fluorite-type PtSn2, under biaxial strain of -0.75% in the (111) plane by MS1 → DOS within ~0.2 eV of EF 0.315 states/eV per atom, average electron speed at the Fermi level 8.976 10⁵ m/s, strain energy 1.420 meV per atom, mean in-plane stress (negative in compression) -1.139 GPa
ε-Ti2N, under biaxial strain of -1.2% in the (100) plane by r2SCAN → DOS within ~0.2 eV of EF 0.443 states/eV per atom, strain energy 3.478 meV per atom, mean in-plane stress (negative in compression) -3.805 GPa
InSbSe2 (space group C2/m) by PBEsol → ΔEf -0.31 eV/atom
Mg3CdPbSeTe4 (space group Cm) by PBEsol → theoretical Eg (direct) 1.815 eV
CoNi4 (space group I4/m) by HSE12 → DOS within ~0.2 eV of EF 0.258 states/eV per atom, spin polarization near the Fermi level -31.12 %, highest spin moment of any atom 2.189 Bohr magnetons
Ga4GeSb2Te (space group Fmm2), I-42m order by PBEsol → atomic volume 27.5 Å³/atom
BAlPSb (space group Fmm2) by r2SCAN → volumetric mass density 4.098 g/cm^3, nearest-neighbor distance averaged over all atoms 2.203 Å, a 7.548 Å, unit-cell edge length b 7.584 Å, c 21.58 Å
ZrPtS4 (space group P-1) by LDA (remark: doubtful: it includes the strain energy of another functional's geometry) → ΔEf -1.03 eV/atom
VPb2 (space group P6_222) by HSE12 (remark: not the ground state) → DOS within ~0.2 eV of EF 0.441 states/eV per atom, spin polarization near the Fermi level 23.61 %, highest spin moment of any atom 3.339 Bohr magnetons
InTaO4 (space group Cmcm), -2.4% biaxial strain in the (001) plane by TPSS → atomic volume 14.9 Å³/atom [experiment: unstrained InTaO4 (P2/c): volume 11.98 Å³/atom (diffraction)]
Mo3Co4Sn2 (space group P-3m1), [1-100]–[0001] shear strain: +1.12% by WC → net magnetization 0.66 μ_B/atom
ZrNi3Ge2Si2 (space group Pm) by AM05 (remark: doubtful: it includes the strain energy of another functional's geometry) → ΔEf -0.45 eV/atom